YGa6 (P4/nbm): calculated and measured properties

Lattice constant a. Calculations give 5.925 Å with DFT (r2SCAN) and 5.863 Å with DFT (PBEsol). Experiment gives 5.947 Å (diffraction).

Lattice constant c. Calculations give 7.507 Å with DFT (PBEsol) and 7.514 Å with DFT (r2SCAN). In the lab it is 7.549 Å (Ga6Pu type).

Volume. Calculations give 19.49 Å³/atom with DFT (PBE), 18.61 Å³/atom with r²SCAN+rVV10, 18.43 Å³/atom with DFT (PBEsol), 18.46 Å³/atom with PET-OMAD-S (machine-learned potential) and 18.87 Å³/atom with DFT (r2SCAN). Measurements give 19.07 Å³/atom (diffraction).